Computed values

Q: What does r2SCAN meta-GGA give for antifluorite Mg2Ge (Fm-3m)?
A: The average volume per atom is 21.4 Å^3/atom.

Q: What does BEEF-vdW give for Na3AuO (Pm-3m)?
A: The conduction-band effective mass is 0.26 m_e.

Q: What does r2SCAN meta-GGA give for Sb2O3 (antimony trioxide) (P31c) (remark: doubtful)?
A: The lowest zone-center optical phonon frequency (negative if imaginary) is 48.65 cm-1.

Q: What does HSE06 hybrid DFT give for LaYO3 (lanthanum yttrium oxide) (P3m1) (-2.25% equibiaxial strain in (0001))?
A: The calculated band-gap energy is 5.62 eV.

Task: estimate the DFT (PBEsol) result for Co3Ge (Pm-3m).
Answer: a 3.502 angstrom, density 9.644 g/cc, mean distance to the closest neighbouring atom 2.476 angstrom and mean interatomic distance between cobalt and its 12 nearest neighbouring atoms 2.476 angstrom

Q: What does r2SCAN meta-GGA give for CuAu-ordered copper indium telluride?
A: The formation energy from the elements is -0.36 eV/atom.
Measurements on CuInTe2 (I-42d) find a formation enthalpy of -107.1 kJ/mol.

Task: estimate the PET-OMat-S (machine-learned potential) result for HfTaPt4 (Pmmm).
Answer: lowest zone-center optical phonon frequency (negative if imaginary) 67.74 cm-1

Q: What does WC give for KBi2NbO6 (C2/m) (remark: doubtful: it includes the strain energy of another functional's geometry)?
A: The formation energy from the elements is -1.84 eV/atom.

Task: estimate the DFT (PBEsol) result for Rb2NaLiSe2 (P-4m2).
Answer: static dielectric constant κ 9.8

Q: What does MACE-MPA-0 (machine-learned potential) give for Al4ZrTiO10 (Amm2)?
A: The lowest zone-center optical phonon frequency (negative if imaginary) is 63.29 cm-1.

Task: estimate the r2SCAN meta-GGA result for α′-Ag3In ([001]–[110] shear strain: +3.38%) (remark: doubtful).
Answer: strain energy 0.680 meV/atom

Task: estimate the HSE06 hybrid DFT result for GaAl2N3 (Imm2).
Answer: calculated minimum direct band gap 4.606 eV
In the lab, GaAl2N3 (alloy, P63mc) shows a band gap of 4.87 eV (film, optical transmittance and reflectance).